compound & space group & functional & remark & formation energy from the elements [eV/atom] & observed \\
\hline
HfPb$_2$O$_4$ & No. 135 & MACE-MPA-0 (machine-learned potential) & - & -2.32 & - \\
SiGe$_5$Sb$_8$ & No. 9 & vdW-DF2 & doubtful: it includes the strain energy of another functional's geometry & 0.27 & - \\
InAl$_3$NP$_3$ & No. 8 & PET-OMat-S (machine-learned potential) & - & -0.55 & - \\
Ti$_4$AsPS$_4$ & No. 10 & BEEF-vdW & - & -1.17 & - \\
ZnRb$_2$GeTe$_4$ & No. 121 & OFR2 & - & -0.64 & - \\
Ag$_2$Ca & No. 74 & DFT (r2SCAN) & - & -0.28 & formation enthalpy = -72.31 kJ/mol (KHg2 type, solution calorimetry) \\
ZrGe$_2$ & No. 70 & OFR2 & - & -0.56 & - \\
Ga$_2$ZnIr$_3$ & No. 123 & PET-OMat-S (machine-learned potential) & - & -0.36 & - \\
ZnHg$_2$CdTe$_4$ & No. 115 & MS-B86bl & - & -0.32 & - \\
Cd$_5$S$_2$Se$_2$Te & No. 160 & hybrid DFT (HSE06) & - & -0.56 & - \\
IrV & No. 11 & PET-OMAD-S (machine-learned potential) & doubtful & -0.50 & - \\
Tl$_3$InP$_2$Bi$_2$ & No. 5 & hybrid DFT (HSE06) & - & 0.11 & - \\